Calculated properties

crystal & symmetry & case & theory & volume per atom [Å³/atom] & measured \\
\hline
CoNi3Si4 & R3 & - & DFT (r2SCAN) & 10.9 & - \\
orthorhombic InGaPSb & Pmm2 & (001) in-plane biaxial strain of -1.6% & DFT-PBE & 27.6 & - \\
hexagonal AgSn$_{2}$ & P6/mmm & - & DFT-PBEsol & 23.3 & - \\
C3Si & P-4m2 & +1% biaxial strain in the (001) plane & GFN1-xTB (tight binding) & 8.3 & - \\
hexagonal CdSiSe$_{2}$ & P$\bar{6}$m2 & -3% strain applied along the [0001] axis & DFT (LDA) & 24.6 & - \\
rhombohedral cesium hexafluorobromate & R$\bar{3}$ & -2.25% strain applied along the [0001] axis & PBE+D3(BJ) & 18.2 & unstrained CsBrF6 (R-3): volume = 17.48 Å³/atom (diffraction) \\
KO4Cl & F-43m & - & DFT-PBE & 18.5 & volume = 17.37 Å³/atom (diffraction) \\
monoclinic In$_{3}$Al$_{2}$P$_{3}$As$_{2}$ & Cm & - & DFT-PBEsol & 24.2 & - \\
CuPt-type Ga$_{2}$AsSb & - & (11$\bar{2}$0) in-plane biaxial strain of +0.8% & DFT-PBEsol & 25.9 & - \\
monoclinic ScGa$_{3}$O$_{6}$ & Cm & (001) in-plane biaxial strain of +0.8% & GFN1-xTB (tight binding) & 10.4 & - \\
trigonal Si$_{2}$GeSn & P3m1 & (0001) in-plane biaxial strain of +3% & GFN1-xTB (tight binding) & 26.2 & - \\
rhombohedral Hg$_{2}$AsI & R$\bar{3}$m & - & DFT-PBEsol & 26.5 & - \\